| crystal | symmetry | system | method | remark | result | lab value |
|---|---|---|---|---|---|---|
| Nb4I13Br3 | P1 | - | HSE06 | - | calculated smallest direct gap 1.25 eV | - |
| Po2S3 | Pnma | - | r2SCAN+rVV10 | - | D$_{calc}$ 5.98 g/cm³; cohesive energy 2.80 eV/atom; density of states at the Fermi level 0.027 per eV per atom | - |
| rhombohedral copper(III) fluoride (CuF$_3$) | No. 167 | - | r2SCANh | - | mean atomic volume 10.9 Å3/atom | - |
| monoclinic antimony telluroiodide (SbTeI) | No. 12 | - | r²SCAN | - | D$_{calc}$ 5.51 g/cm³; ΔE vs. competing phases -25 meV atom⁻¹; cohesive energy 2.29 eV/atom | SbTeI (Pnma): density 5.96 g/cm³ (298 K, X-ray) |
| cubic Ge6 Ir7 Zr4 | No. 229 | - | PBE | - | D$_{calc}$ 12.77 g/cm³; ΔE vs. competing phases -43 meV atom⁻¹; cohesive energy 6.56 eV/atom; density of states at the Fermi level 0.22 per eV per atom | - |
| Cu2NiO3 | C2/m | - | r²SCAN | - | calculated energy band gap 0.92 eV | - |
| trigonal Se2 Ti1 V1 | No. 164 | - | r²SCAN | - | E$_f$ -1.13 eV/atom | - |
| cubic Cd1 Li1 Sb1 | No. 216 | - | HSE06 | - | calculated smallest direct gap 0.69 eV | - |
| IrTeCl | P63mc | - | r2SCAN+rVV10 | - | calculated smallest direct gap 1.87 eV | - |
| tetragonal Cd1 Te3 Tl4 | No. 140 | - | r²SCAN | - | E$_f$ -0.35 eV/atom | - |
| orthorhombic Ba1 Ca2 O7 Zr2 | No. 36 | - | r²SCAN | - | D$_{calc}$ 4.93 g/cm³; ΔE vs. competing phases 46 meV atom⁻¹; cohesive energy 6.61 eV/atom | - |
| rhombohedral Ba3 Er4 O9 | No. 146 | - | HSE06 | 4f levels left out | calculated energy band gap 5.17 eV | - |
| hexagonal Br3 Rb1 V1 | No. 194 | - | PBE | - | mean atomic volume 31.4 Å3/atom | volume 29.85 Å³/atom (diffraction) |
| cubic Al1 Fe1 Pd6 | No. 225 | - | r²SCAN | - | total magnetic moment per atom 0.00 Bohr magnetons per atom | - |
| orthorhombic As1 K1 Mn4 Se3 | No. 38 | - | r2SCAN+rVV10 | - | D$_{calc}$ 4.01 g/cm³; ΔE vs. competing phases 46 meV atom⁻¹; cohesive energy 3.75 eV/atom | - |
| trigonal Bi1 La1 O1 Se2 | No. 164 | - | r2SCAN+rVV10 | - | D$_{calc}$ 6.90 g/cm³; ΔE vs. competing phases 20 meV atom⁻¹; cohesive energy 4.93 eV/atom | - |
| Rb5Co2F12 | P-1 | - | r2SCAN+U | - | mean atomic volume 18.0 Å3/atom | - |
| KAuTe2 | P4/mbm | element: K | PBEsol, harmonic | - | PBEsol rms displacement of K along one axis at 298 K 0.184 Å | - |
| tetragonal Co1 Rh1 Si2 Sr1 | No. 119 | - | r²SCAN | - | shear modulus G 67 GPa; tensile modulus 160 GPa | - |
| monoclinic O14 P4 Sr7 Ti2 | No. 12 | spin polarisation off | r2SCAN+U | - | E$_f$ -2.91 eV/atom | - |
| orthorhombic Ba1 Cu1 S3 Y1 | No. 63 | - | r2SCANh | - | calculated smallest direct gap 2.26 eV; D$_{calc}$ 4.62 g/cm³; ΔE vs. competing phases -58 meV atom⁻¹ | - |
| monoclinic magnesium metavanadate (MgV$_2$O$_6$) | No. 5 | - | r²SCAN | - | D$_{calc}$ 2.41 g/cm³; ΔE vs. competing phases 54 meV atom⁻¹; cohesive energy 5.74 eV/atom | - |
| orthorhombic Hg1 In2 S3 Se1 | No. 44 | - | r2SCAN+rVV10 | - | D$_{calc}$ 6.01 g/cm³; cohesive energy 3.19 eV/atom | - |
| BeSiO3 | Cc | - | r²SCAN | - | incompressibility 98 GPa | - |